Computed values

Compound  Space group  System  Theory  Volume [Å³/atom]  experiment
Sr2LuNbO6  C2/m, No. 12  -  MACE-MPA-0 (machine-learned potential)  14.2  -
Zr8Co3Cu  C222, No. 21  +1% biaxial strain in the (010) plane  EAM (force field)  18.3  -
disodium acetylide (NaC)  I41/acd, No. 142  -  DFT (LDA)  16.6  volume 18.01 Å³/atom (diffraction)
K2ZrTiO6  Cm, No. 8  -  DFT-HSE06  13.4  -
ZnSnBi2  Pmmn, No. 59  -1% uniaxial strain along [001]  DFT-r2SCAN  27.4  -
C2HCl5  Pnma  at 1 GPa  rVV10  19.3  -
Cu2AlGaO4  P-6m2, No. 187  -  BEEF-vdW  11.0  -
Ti3Al7  C2/m  -  MACE-MPA-0 (machine-learned potential)  15.7  -
Sn4S3Te  Amm2, No. 38  -  DFT-r2SCAN  27.1  -
Li2MnSnSe4  I-4, No. 82  +1.5% biaxial strain in the (110) plane  DFT-PBEsol  25.2  -
BeMg3SeTe3  Amm2, No. 38  -  DFT-HSE06  28.8  -
CdLi4As2  R-3m, No. 166  -  DFT-PBEsol  16.7  -